First-principles data

crystal, space group, case, theory, remark, result, experiment
Sn3N4 (tin(IV) nitride), "I-43d, #220", -, GGA-PBE, -, computed minimum vertical band gap 0.345 eV, "Sn3N4 (Fd-3m): band gap = 1.6 eV (powder, soft X-ray absorption and emission spectroscopy)"
YScInN3, "Cmmm, #65", -, LAK, doubtful: it includes the strain energy of another functional's geometry, enthalpy of formation -1.24 eV per atom, -
CdZnTe2, "P3m1, #156", -, GGA-PBEsol, -, mean atomic volume 31.0 Å^3/atom, -
Sc3GaO6, "R3, #146", +3% equibiaxial strain in (11-20), PBEsol0, -, computed electronic band gap 6.52 eV, -